Computed values

| Formula | Symmetry | Method | Result | experiment |
|---|---|---|---|---|
| Ca5Si2O10 (100) surface | #14 | r2SCAN | surface energy 1.73 J/m² | - |
| rock-salt zinc oxide | #225 | r2SCANh | formation energy -1.57 eV per atom | ZnO (P63mc): formation enthalpy -348.28 kJ/mol, or -1.8048 eV/atom (298.15 K) |
| CeRb2S3 (10-1) surface | #12 | r2SCAN+rVV10 | surface energy 0.39 J/m² | - |
| TcNbTe | #216 | r2SCAN | bulk modulus 174 GPa | - |
| Al3La4O10 | #139 | r2SCAN | elongation of the equilibrium shape 1; flatness of the equilibrium shape 1.32; mean surface energy of the equilibrium shape 1.22 J/m²; formation energy of a 5 nm particle -3.406 eV per atom; sphericity of the equilibrium shape 0.92; share of the equilibrium shape on {001} 29 % | - |
| Y2Th3N6 | C2/m | r2SCAN | formation energy -1.68 eV per atom | - |
| strontium dialuminate (SrAl4O7) | #15 | HSE06 | calculated band gap 5.54 eV | SrAl4O7 (C2/c): optical gap 5.11 eV (powder, doped with 15% Dy3+, combustion synthesis, UV absorption) |
| Au4Al3 | I4/mmm | r2SCAN | shear modulus 18 GPa; Young's modulus 52 GPa | - |
| SnAs | Pbam | r2SCANh | calculated least direct gap 1.79 eV; density 4.76 g/cm³; energy above competing phases 8 meV/atom | - |
| Ir7Rh3Ni2W4 | #6 | r2SCAN | formation energy -0.32 eV per atom | - |
| Pd20Sb7 | #148 | r2SCAN | volume 16.6 Å³ per atom | volume 16.22 Å³/atom (diffraction) |
| FeMn5N2 (010) surface | #65 | r2SCAN | surface energy 0.90 J/m² | - |
| ScMn3N4 | #139 | r2SCAN | density 5.62 g/cm³; energy above competing phases 31 meV/atom; cohesive energy 5.06 eV/atom; states at Fermi level 0.23 per eV per atom | - |
| CuLaI4 (101) surface | #125 | r2SCAN+D4 | surface energy 0.16 J/m² | - |
| GaCrO4 | Cmcm | r2SCAN+U | volume 11.1 Å³ per atom | - |
| AgCu2TaSe4 | P-42m | r2SCAN | shear modulus 18 GPa; Young's modulus 45 GPa | - |